First-principles data

| crystal | symmetry | case | theory | remark | result | lab value |
|---|---|---|---|---|---|---|
| Li2VTe2 | P-4m2, No. 115 | - | PBEsol | - | net moment 0.6 μB/atom | - |
| Na2ZnGeO4 | Pmm2, No. 25 | - | PBEsol | without LO-TO splitting | top optical phonon 612 cm-1 | - |
| quadruple perovskite CCTO | - | - | PBEsol | - | calculated band gap 0.0 eV | band gap 1.6 eV (powder, optical absorption at room temperature) |
| InGaB2N4 | P-42m, No. 111 | - | r2SCAN | - | volume 9 Å³/atom | - |
| TaMo2N3 | P-3m1, No. 164 | - | PBEsol | - | energy of formation -0.8 eV/atom | - |
| Y3In4N7 | C2/m, No. 12 | - | PBE | doubtful | hole mass (harmonic mean over directions) 0.602 m_e | - |
| InGaSSe | - | ultrathin sheet | PBEsol | without LO-TO splitting | top optical phonon 310 cm-1 | - |
| YSc2In2N5 | Cmcm, No. 63 | - | PET-OMAD-S (machine-learned potential) | - | transverse speed of sound in a polycrystal 4.156 km/s; elastic Debye temperature 592.8 K | - |
| BaSr2Sn3O9 | P4/mmm, No. 123 | uniaxially strained by +2.4% along [110] | PET-OMAD-S (machine-learned potential) | - | volume 14 Å³/atom | - |
| Ce2NAs | P3m1, No. 156 | - | SevenNet-l3i5 (machine-learned potential) | - | energy of formation -1.0 eV/atom | - |
| RhCuAl | Pmmm, No. 47 | - | PBE | - | density of states within about 0.2 eV of the Fermi level 0.833 states/eV per atom | - |
| Mn2OSe | P-4m2, No. 115 | -2% biaxial strain parallel to (001) | rVV10+U | - | net moment 0.0 μB/atom | - |